First-principles data

As2Ga2Sr in P6_3/mmc by r²SCAN => calculated Eg (direct) 0.15 eV
magnesium molybdate in P2_1/c by r2SCAN+U => calculated Eg (direct) 4.19 eV; vs experimental value: MgMoO4 (C2/m): band gap 4.97 eV (single crystal, optical absorption edge)
Cu2SbSe4Tl in P3_121 by HSE => calculated Eg (direct) 0.91 eV
S2Sb2Se in R3m by HSE => calculated Eg (direct) 0.66 eV; vs experimental value: S2Sb2Se (alloy, Pnma): band gap 1.42 eV (film, optical transmission)